{"formula": "fcc iridium", "sg": "Fm3̄m, no. 225", "xc": "revPBE+D3", "single-crystal elastic constant C33 [GPa]": 650, "single-crystal elastic constant C44 [GPa]": 297, "single-crystal elastic constant C66 [GPa]": 297, "experimental value": "C44 = 262 GPa (fcc)"}
{"formula": "galena (lead sulphide)", "xc": "r2SCANh", "single-crystal elastic constant C33 [GPa]": 142, "single-crystal elastic constant C44 [GPa]": 21.2, "single-crystal elastic constant C66 [GPa]": 21.2, "experimental value": "C44 = 23 GPa (300 K)"}